{"formula": "BaMnWO6", "sg": "P312", "xc": "HSEsol", "calculated band gap [eV]": 3.6}
{"formula": "WSSe", "sg": "R3m", "xc": "DD-RSH-CAM", "calculated band gap [eV]": 1.5, "expt.": "WSSe (R3m): optical gap 1.84 eV (film, 1 layer, photoluminescence band centre)"}
{"formula": "ScZrRuFe", "sg": "F-43m", "xc": "hybrid DFT (HSE06)", "calculated band gap [eV]": 0.0}
{"formula": "L12 Pt3Ti", "sg": "Pm-3m", "xc": "sX-LDA", "calculated band gap [eV]": 0.0}
{"formula": "alpha-SnSe", "sg": "Pnma", "case": "+0.8% uniaxial strain along [100]", "xc": "PBEsol0", "calculated band gap [eV]": 1.6, "expt.": "unstrained SnSe (orthorhombic layered (GeS type), Pnma): band gap 0.8 eV (single crystal, 300 K, optical reflectance)"}
{"formula": "Fe2Sb2O7", "sg": "C2/m", "xc": "HSEsol", "remark": "not the ground state", "calculated band gap [eV]": 0.0}
{"formula": "SnS2", "sg": "Pnnm", "xc": "hybrid DFT (HSE06)", "calculated band gap [eV]": 0.4, "expt.": "SnS2 (P-3m1): optical gap 2.29 eV (300 K, piezoreflectance)"}
{"formula": "SrMgAsO4F", "sg": "C2/c", "xc": "MGGAC", "calculated band gap [eV]": 5.4}
{"formula": "magnesium dichloride", "sg": "P6_3mc", "xc": "r2SCAN+D3(BJ)", "calculated band gap [eV]": 6.5, "expt.": "MgCl2 (R-3m): band gap 9.2 eV"}
{"formula": "Zn4Si3GeN8", "sg": "P1", "case": "at 6 GPa", "xc": "PBE0", "calculated band gap [eV]": 5.5}
{"formula": "Hf2Au3Cu", "sg": "P4mm", "xc": "DFT (LDA)", "calculated band gap [eV]": 0.0}
{"formula": "InAuI2", "sg": "C2/m", "case": "+1% uniaxial strain along [100], other dimensions held", "xc": "LMBJ", "calculated band gap [eV]": 0.9}
{"formula": "La2Pd2GeAs", "sg": "P-6m2", "xc": "hybrid DFT (HSE06)", "calculated band gap [eV]": 0.0}
{"formula": "In4BiSb3S4", "sg": "P1", "xc": "r2SCAN+D3(BJ)", "calculated band gap [eV]": 1.1}
{"formula": "Ga5N3O3", "sg": "Pmm2", "xc": "r2SCAN50", "calculated band gap [eV]": 6.5}
{"formula": "ordered Zr0.75Ti0.25S2", "sg": "R-3m", "xc": "r2SCANh", "calculated band gap [eV]": 1.3}
{"formula": "zincblende cadmium sulphide", "case": "-2% uniaxial strain along [110]", "xc": "SOGGA11-X", "calculated band gap [eV]": 3.8, "expt.": "unstrained CdS (sphalerite, F-43m): band gap 2.42 eV (298 K)"}
{"formula": "Sb2GeTe4", "sg": "C2/m", "xc": "DFT (r2SCAN)", "calculated band gap [eV]": 0.0}
{"formula": "nickel monoaluminide", "sg": "P3m1", "xc": "hybrid DFT (HSE06)", "calculated band gap [eV]": 0.0, "expt.": "NiAl (CsCl structure, Pm-3m): band gap 0 eV (metallic, no gap)"}
{"formula": "hafnium ditelluride", "sg": "P-3m1", "case": "at 1 GPa", "xc": "TASK", "remark": "doubtful: so small a gap may close between the k-points", "calculated band gap [eV]": 0.0}
{"formula": "K5AuO2Te", "sg": "P4/mmm", "xc": "HSEsol", "calculated band gap [eV]": 2.5}
{"formula": "Rh2O3(II)-type indium(III) oxide", "case": "+4.5% biaxial strain in the (001) plane", "xc": "hybrid DFT (HSE06)", "calculated band gap [eV]": 1.9, "expt.": "unstrained In2O3 (Ia-3): optical gap 3.7 eV"}
{"formula": "K2NaN9", "sg": "C2/m", "xc": "DFT (r2SCAN)", "calculated band gap [eV]": 4.7}
{"formula": "cubic perovskite strontium metasilicate", "xc": "DFT-PBEsol", "calculated band gap [eV]": 3.0}
{"formula": "AlB3N4", "sg": "P-4m2", "case": "-1.5% uniaxial strain along [110]", "xc": "GW (G₀W₀@HSE06)", "calculated band gap [eV]": 5.0}
{"formula": "zinc diphosphide", "sg": "I4_122", "xc": "SCAN", "calculated band gap [eV]": 1.2, "expt.": "ZnP2 (black modification (type 2)): band gap 1.6 eV (single crystal, 2 K, from C exciton series, E parallel to c)"}
{"formula": "Ba2MgH6", "sg": "P-3m1", "xc": "SCAN", "calculated band gap [eV]": 3.4}
{"formula": "Fe6Ni3Si2Ge", "sg": "Imm2", "xc": "hybrid DFT (HSE06)", "calculated band gap [eV]": 0.0}
{"formula": "Al5AsSb4", "sg": "R3m", "case": "at 1.5 GPa", "xc": "hybrid DFT (HSE06)", "calculated band gap [eV]": 1.2}
{"formula": "Ba2Au2Sn", "sg": "Immm", "case": "+3% biaxial strain in the (100) plane, other dimensions held", "xc": "hybrid DFT (HSE06)", "calculated band gap [eV]": 0.0}
{"formula": "CaZnAl", "sg": "P4/nmm", "xc": "hybrid DFT (HSE06)", "calculated band gap [eV]": 0.0}
{"formula": "ordered Sc0.25Ga0.25Al0.5N", "sg": "Cmmm", "case": "-1.5% uniaxial strain along [100]", "xc": "hybrid DFT (HSE06)", "calculated band gap [eV]": 3.5}